Within DFT-r2SCAN, Ti6In2O (P-3m1, no. 164) is found to have a lattice constant a of 5.916 Å, a lattice constant c of 4.787 Å, a density of 6.098 g/cm³ and a mean distance to the nearest neighbour of 2.294 Å. chalcopyrite BeGeN2 was studied in DFT-r2SCAN, where its lattice constant a equals 4.182 Å, its lattice constant c equals 8.439 Å, its density equals 4.934 g/cm³, its mean distance to the nearest neighbour equals 1.796 Å, its shortest distance from N to its first shell of neighbours equals 1.774 Å and its longest distance from N to its first shell of neighbours equals 1.861 Å. Ca2IrPdZn (Cm, no. 8) was studied in DFT-r2SCAN, where its lattice constant a equals 7.054 Å, its lattice constant b equals 8.683 Å, its lattice constant c equals 4.153 Å, its density equals 7.168 g/cm³, its mean distance to the nearest neighbour equals 2.725 Å and its mean distance from Pd to its 10 nearest neighbours equals 2.908 Å. Within DFT-r2SCAN, ordered TiTa0.5Nb0.5N2 (P3m1, no. 156) is found to have a lattice constant a of 3.208 Å, a lattice constant c of 11.29 Å, a density of 7.023 g/cm³ and a mean distance to the nearest neighbour of 1.947 Å. SnGe (R-3m) (at 1 GPa) was studied in DFT-r2SCAN, where its lattice constant a equals 4.306 Å, its lattice constant c equals 21.37 Å, its density equals 5.555 g/cm³, its mean distance to the nearest neighbour equals 2.609 Å, its shortest distance from Sn to its first shell of neighbours equals 2.634 Å and its longest distance from Sn to its first shell of neighbours equals 2.739 Å. Within DFT-HSE06, ordered Ca3Si0.5Ge0.5O (Imm2, no. 44) (at 2 GPa) is found to have a lattice constant a of 6.590 Å, a lattice constant b of 9.321 Å, a lattice constant c of 6.610 Å, a density of 3.052 g/cm³, a mean distance to the nearest neighbour of 2.489 Å and a mean distance from the Ca site to its 2 nearest neighbours of 2.339 Å. SrPdAuSi2 (I-4m2) (-1.2% uniaxial strain along [110]) was studied in DFT-r2SCAN, where its lattice constant a equals 4.361 Å, its lattice constant c equals 10.01 Å, its density equals 7.801 g/cm³, its mean distance to the nearest neighbour equals 2.641 Å, its shortest distance from Pd to its first shell of neighbours equals 2.534 Å and its longest distance from Pd to its first shell of neighbours equals 2.534 Å. Within DFT-r2SCAN, V4WRu (Cmmm) is found to have a lattice constant a of 4.245 Å, a lattice constant b of 9.041 Å, a lattice constant c of 4.248 Å, a density of 9.954 g/cm³ and a mean distance to the nearest neighbour of 2.597 Å. PtS2Cl2 (C2/m) was studied in r2SCAN+D3(BJ), where its lattice constant a equals 13.43 Å, its lattice constant b equals 3.593 Å, its lattice constant c equals 4.348 Å, its density equals 5.285 g/cm³, its mean distance to the nearest neighbour equals 2.231 Å and its mean distance from Pt to its 6 nearest neighbours equals 2.373 Å. Within DFT-r2SCAN, pyrochlore Ca2Ta2O7 (-3% uniaxial strain along [111]) is found to have a lattice constant a of 10.38 Å, a density of 6.595 g/cm³, a mean distance to the nearest neighbour of 2.035 Å, a shortest distance from O to its first shell of neighbours of 1.944 Å, a longest distance from O to its first shell of neighbours of 2.255 Å and a mean transverse strain of 0.668 %. When unstrained Ca2Ta2O7 (pyrochlore, Fd-3m) is measured, a = 10.42 Å. Within r2SCAN+D3(BJ), Zr4P2Se3S (Pm) is found to have a lattice constant a of 6.433 Å, a lattice constant b of 3.716 Å, a lattice constant c of 9.414 Å, a density of 5.271 g/cm³, a mean distance to the nearest neighbour of 2.628 Å and a β of the conventional cell of 103.1 °. ordered Zr0.75Ti0.25Se0.5Te1.5 (P2/m, no. 10) (+2% biaxial strain in the (001) plane) was studied in r2SCAN+D3(BJ), where its lattice constant a equals 9.610 Å, its lattice constant b equals 3.960 Å, its lattice constant c equals 9.395 Å, its density equals 5.782 g/cm³, its mean distance to the nearest neighbour equals 2.769 Å and its shortest distance from Se to its first shell of neighbours equals 2.689 Å. Within DFT-PBEsol, YIrAl (P-62m, no. 189) is found to have a lattice constant a of 6.939 Å, a density of 9.123 g/cm³ and a mean distance to the nearest neighbour of 2.721 Å. Within DFT-r2SCAN, monoclinic ZrMo2O8 (C2/c, no. 15) (+1% uniaxial strain along [100]) is found to have a lattice constant a of 11.60 Å, a lattice constant b of 7.861 Å, a lattice constant c of 7.483 Å, a density of 4.749 g/cm³, a mean distance to the nearest neighbour of 1.828 Å and a shortest distance from Mo to its first shell of neighbours of 1.682 Å. Measurements on ZrMo2O8 (C2/c) find a = 11.433, b = 7.935, c = 7.46 Å (single crystal, single-crystal diffraction, on the paper's own axes). Measurements on unstrained ZrMo2O8 (monoclinic, C2/c) find a density of 4.771 g/cm³ (powder, X-ray density, X-ray diffraction). Zr2AlC (C2/m, no. 12) was studied in DFT-r2SCAN, where its lattice constant a equals 5.745 Å, its lattice constant b equals 3.316 Å, its lattice constant c equals 7.515 Å, its density equals 5.311 g/cm³, its mean distance to the nearest neighbour equals 2.483 Å and its mean distance from Al to its 12 nearest neighbours equals 3.180 Å. In the lab, Zr2AlC (P63/mmc) shows a density of 5.3 g/cm³ (theoretical density from lattice parameters). RbRhSe2 (R-3m, no. 166) was studied in DFT-r2SCAN, where its lattice constant a equals 3.880 Å, its lattice constant c equals 22.19 Å, its density equals 5.963 g/cm³ and its mean distance to the nearest neighbour equals 2.745 Å.